Computed values

We ran DFT (r2SCAN) on rhombohedral Zr2WTi2C5 (zirconium tungsten titanium carbide) (No. 160) (uniaxial strain ε = +1% along [0001]) and found that its mean transverse strain ε_trans is -0.223 %.
When monoclinic Ta-Mn-Fe-Ir compound Ta2Mn4FeIr (No. 6) is calculated with DFT (r2SCAN) (remark: not the ground state; doubtful), the formation enthalpy is -0.10 eV/atom.
When monoclinic LuScGe2O7 (No. 5) is calculated with DFT (r2SCAN), the effective mass of electrons is 0.45 m_0.
When orthorhombic CaVCrB6 (calcium vanadium chromium boride) (No. 44) (+0.8% equibiaxial strain in (001)) is calculated with DFT-PBEsol, the electronic density of states near the Fermi level (within about 0.2 eV) is 0.387 states/eV per atom, the energy difference ΔE with respect to the unstrained lattice is 1.607 meV/atom and the average in-plane stress (tensile positive) is 3.393 GPa.
When double perovskite Ba2FeMoO6 (Fm-3m) is calculated with WC (remark: doubtful: it includes the strain energy of another functional's geometry), the formation enthalpy is -2.39 eV/atom.
We ran r2SCAN+D3(BJ) on trigonal Al6Te2Se3S (No. 156) and found that its effective mass of electrons is 0.44 m_0.
We ran TM on orthorhombic Cr-Fe-Ir compound CrFeIr2 (No. 47) (+2% equibiaxial strain in (001)) (remark: doubtful) and found that its net spin moment is 0.48 Bohr magnetons per atom.
We ran r2SCAN+D3(BJ) on Sn2Ta2SSe7 (P3m1) (-1.6% biaxial strain in the (0001) plane) and found that its out-of-plane strain ε_⊥ for the (0001) orientation is 0.935 %.
When tetragonal Nb-W-Al compound NbW6Al (No. 123) (+2.4% equibiaxial strain in (001)) is calculated with CHGNet 0.3.0 (machine-learned potential), the energy difference ΔE with respect to the unstrained lattice is 7.625 meV/atom and the average in-plane stress (tensile positive) is 3.215 GPa.
When rhombohedral Cd3BeSe4 (cadmium beryllium selenide) (No. 160) is calculated with DFT (r2SCAN), the Debye temperature from elastic wave velocities is 196.1 K.
We ran OFR2 on Fe2Si (P-3m1) (-0.8% uniaxial strain along [0001]) and found that its net spin moment is 0.67 Bohr magnetons per atom.
We ran r2SCAN+D3(BJ) on trigonal VPt2S2Se4 (No. 156) (ferromagnetic (0001) planes stacked antiferromagnetically) and found that its V/N is 20.0 A^3/atom.
We ran hybrid DFT (HSE06) on trigonal CaB2O3F2 (No. 157) (fixed SrB2O3F2 cell) and found that its calculated energy band gap is 8.12 eV.
We ran BEEF-vdW on trigonal TiV3In2Ge2 (titanium vanadium indium germanide) (No. 156) and found that its electronic density of states near the Fermi level (within about 0.2 eV) is 0.942 states/eV per atom.
We ran MACE-MPA-0 (machine-learned potential) on orthorhombic cadmium germanium arsenide (CdGeAs2) (No. 40) and found that its Hill-averaged shear modulus G_H is 12.36 GPa, its E_Hill is 34.11 GPa, its ν_VRH is 0.380, its longitudinal acoustic velocity (polycrystalline average) is 3.519 km s⁻¹, its polycrystalline transverse sound velocity is 1.550 km s⁻¹ and its Debye temperature from elastic wave velocities is 173.6 K. Experimentally, CdGeAs2 (I-42d) has a shear modulus of 28 GPa, a Young's modulus of 76.2 GPa, a Poisson's ratio of 0.315, a longitudinal speed of sound of 3.78 km/s and a Debye temperature of 241 K (calorimetric, specific heat).
When stannite Cu2HgGeS4 (uniaxial strain ε = -1% along [100]) is calculated with r2SCAN+D3(BJ)+SOC, the V/N is 19.5 A^3/atom. Experimentally, unstrained Cu2HgGeS4 (I-42m) has a volume of 19.84 Å³/atom (diffraction).
We ran DFT-PBEsol on TiAlMo12 (P2/m) (at 12 GPa) and found that its electronic density of states near the Fermi level (within about 0.4 eV) is 0.593 states/eV per atom.
When Ru3Al5 (C2/m) is calculated with DFT-PBEsol, the electronic density of states near the Fermi level (within about 0.2 eV) is 0.489 states/eV per atom.
When tetragonal Au-Zn compound Au5Zn3 (No. 123) (20 GPa) is calculated with r2SCAN+D3(BJ)+SOC, the electronic density of states near the Fermi level (within about 0.2 eV) is 0.212 states/eV per atom.
We ran DFT-PBEsol on CdHg2S2Se (R3m) and found that its formation enthalpy is -0.30 eV/atom.
We ran hybrid DFT (HSE06) on ZnSiO3 (Pmma) and found that its calculated energy band gap is 4.60 eV.
We ran LAK on orthorhombic dicopper oxide (Cu2O) (No. 74) (remark: doubtful: the gap is so narrow that the bands may be crossed or inverted) and found that its calculated energy band gap is 0.12 eV. In the lab, Cu2O (Pn-3m) shows a band gap of 2.0 eV (bulk).
When orthorhombic Al2SnO5 (aluminum tin oxide) (No. 58) is calculated with SCAN (remark: doubtful: it includes the strain energy of another functional's geometry), the formation enthalpy is -2.63 eV/atom.
We ran r2SCAN+rVV10 on orthorhombic Zr3Pd4Si4 (zirconium palladium silicide) (No. 71) and found that its V/N is 16.0 A^3/atom.